First-principles data

V<sub>2</sub>AgNaO<sub>4</sub>F<sub>4</sub> in P2/c, neutral missing silver atom (Va<sub>Ag</sub>), simulation box of 48 atoms; HSE; calculated maximum bandgap in the neighbourhood of the Fermi energy 2.438 eV; calculated energy gap between occupied and unoccupied states 0.270 eV; net magnetic moment of the simulation cell (spin only) 1 Bohr magnetons; maximum local spin moment 0.296 Bohr magnetons
brownmillerite-type dicalcium aluminate, arsenic-for-oxygen substitution (As<sub>O</sub>) (site 1 of 3), doped with 10% arsenic; TASK; calculated maximum bandgap in the neighbourhood of the Fermi energy 2.490 eV; calculated energy gap between occupied and unoccupied states 1.131 eV
Al<sub>5</sub>GaAs<sub>5</sub>Sb in P3m1, neutral arsenic-on-aluminum antisite defect (As<sub>Al</sub>) (site 1 of 5), simulation box of 48 atoms; HSE; calculated maximum bandgap in the neighbourhood of the Fermi energy 0.350 eV; calculated energy gap between occupied and unoccupied states 0.350 eV; net magnetic moment of the simulation cell (spin only) 0.000 Bohr magnetons; maximum local spin moment 0.000 Bohr magnetons
CuScCaS<sub>3</sub> in Cmcm, strontium-for-scandium substitution (Sr<sub>Sc</sub>), substituted fraction x = 1/6; HSE; calculated maximum bandgap in the neighbourhood of the Fermi energy 1.900 eV; calculated energy gap between occupied and unoccupied states 0.000 eV
MoNa<sub>2</sub>F<sub>6</sub> in P-31m; LC-ωPBE (remark: doubtful); calculated maximum bandgap in the neighbourhood of the Fermi energy 8.538 eV
CuBaK<sub>2</sub>N<sub>6</sub>O<sub>12</sub> in Fmmm, neutral barium-on-potassium antisite defect (Ba<sub>K</sub>), simulation box of 44 atoms; r2SCAN+D3(BJ); calculated maximum bandgap in the neighbourhood of the Fermi energy 0.923 eV; calculated energy gap between occupied and unoccupied states 0.000 eV
ordered AlP<sub>0.2</sub>As<sub>0.4</sub>Sb<sub>0.4</sub> in R3m, neutral antimony-on-arsenic antisite defect (Sb<sub>As</sub>) (site 1 of 2), simulation box of 70 atoms; r2SCAN0; calculated maximum bandgap in the neighbourhood of the Fermi energy 2.275 eV; calculated energy gap between occupied and unoccupied states 2.275 eV
Zn<sub>3</sub>CdBe<sub>3</sub>S<sub>7</sub> in R3m, neutral missing beryllium atom (v<sub>Be</sub>) (site 1 of 3), simulation box of 42 atoms; B1WC (remark: doubtful: the moment doesn't fit the electron count, so bands are partly filled on this k-mesh); calculated maximum bandgap in the neighbourhood of the Fermi energy 2.061 eV; calculated energy gap between occupied and unoccupied states 0.000 eV; net magnetic moment of the simulation cell (spin only) 1 Bohr magnetons; maximum local spin moment 0.233 Bohr magnetons
Sn<sub>3</sub>Ge<sub>4</sub>Te<sub>7</sub> in Cm; HSE; calculated maximum bandgap in the neighbourhood of the Fermi energy 0.631 eV; calculated energy gap between occupied and unoccupied states 0.631 eV
Zn<sub>5</sub>CdS<sub>5</sub>Te in P3m1; HSE; calculated maximum bandgap in the neighbourhood of the Fermi energy 1.040 eV; calculated energy gap between occupied and unoccupied states 1.040 eV
ordered Sc<sub>0.5</sub>Ga<sub>0.5</sub>N in Cm, aluminum-for-gallium substitution (Al<sub>Ga</sub>) (site 2 of 2), substituted fraction x = 1/8; r2SCAN0; calculated maximum bandgap in the neighbourhood of the Fermi energy 4.098 eV; calculated energy gap between occupied and unoccupied states 4.098 eV
AgRbO<sub>2</sub> in Cmcm, chlorine-for-oxygen substitution (Cl<sub>O</sub>), substituted fraction x = 1/16; HSEsol; calculated maximum bandgap in the neighbourhood of the Fermi energy 1.739 eV; calculated energy gap between occupied and unoccupied states 1.739 eV; net magnetic moment of the simulation cell (spin only) 1 Bohr magnetons; maximum local spin moment 0.406 Bohr magnetons
ordered WS<sub>0.5</sub>Se<sub>1.5</sub> in Imm2; OFR2; calculated maximum bandgap in the neighbourhood of the Fermi energy 1.081 eV; calculated energy gap between occupied and unoccupied states 1.081 eV
ordered CdSe<sub>0.625</sub>Te<sub>0.375</sub> in P3m1; HSE; calculated maximum bandgap in the neighbourhood of the Fermi energy 0.941 eV; calculated energy gap between occupied and unoccupied states 0.941 eV
M'-yttrium tantalate in P2/c, silver-for-tantalum substitution (Ag<sub>Ta</sub>), substituted fraction x = 1/4; LDA; calculated maximum bandgap in the neighbourhood of the Fermi energy 2.683 eV; calculated energy gap between occupied and unoccupied states 0.640 eV; vs measured: YTaO4 (P2/c): optical gap 5.1 eV (at an unstated temperature, from absorption and luminescence, on a powder)
barium manganese fluoride in Cmc2<sub>1</sub>, iron-for-manganese substitution (Fe<sub>Mn</sub>), substituted fraction x = 1/4; r²SCAN (remark: not the ground state); calculated maximum bandgap in the neighbourhood of the Fermi energy 1.350 eV; calculated energy gap between occupied and unoccupied states 1.350 eV
AgNCO in P2<sub>1</sub>/m, germanium-for-carbon substitution (Ge<sub>C</sub>), substituted fraction x = 1/8; HSE06+D3 (remark: doubtful: the cell isn't fully relaxed); calculated maximum bandgap in the neighbourhood of the Fermi energy 3.432 eV; calculated energy gap between occupied and unoccupied states 3.432 eV
CaSnN2 in I-42d, tetragonal; SCAN+rVV10; calculated maximum bandgap in the neighbourhood of the Fermi energy 1.623 eV; calculated energy gap between occupied and unoccupied states 1.623 eV; vs measured: CaSnN2 (R-3m): band gap 2.3 eV (UV-vis diffuse reflectance)
CaPdO3 in Cmcm; BEEF-vdW; calculated maximum bandgap in the neighbourhood of the Fermi energy 0.786 eV; calculated energy gap between occupied and unoccupied states 0.786 eV
ZrSe2 in P63/mmc; M08-SO; calculated maximum bandgap in the neighbourhood of the Fermi energy 2.538 eV; calculated energy gap between occupied and unoccupied states 2.538 eV; vs measured: ZrSe2 (P-3m1): optical gap 1.2 eV (nominal composition, actually Se-deficient, optical measurements)
SnCu<sub>2</sub>Cl<sub>6</sub> in R3, oxygen-for-chlorine substitution (O<sub>Cl</sub>) (site 2 of 2), substituted fraction x = 1/24; optPBE-vdW (remark: doubtful: the result may have an error that comes from the set-up or the analysis); calculated maximum bandgap in the neighbourhood of the Fermi energy 0.457 eV
α-PbO2-type germanium dioxide in Pbcn; DD-r2SCANH; calculated maximum bandgap in the neighbourhood of the Fermi energy 5.167 eV; calculated energy gap between occupied and unoccupied states 5.167 eV; vs measured: GeO2 (rutile, P42/mnm): band gap 4.68 eV (10 K, optical absorption)
magnesium hafnate in R-3; HSE; calculated maximum bandgap in the neighbourhood of the Fermi energy 6.759 eV; calculated energy gap between occupied and unoccupied states 6.759 eV
silicon in P2<sub>1</sub>/m, neutral single vacancy (v<sub>Si</sub>) (site 1 of 9), simulation box of 36 atoms; HSE (remark: doubtful: the cell, or its vacuum, may be too small for this result); calculated maximum bandgap in the neighbourhood of the Fermi energy 1.301 eV; calculated energy gap between occupied and unoccupied states 1.301 eV; vs measured: undoped Si (phase not stated): band gap 1.12 eV (near room temperature)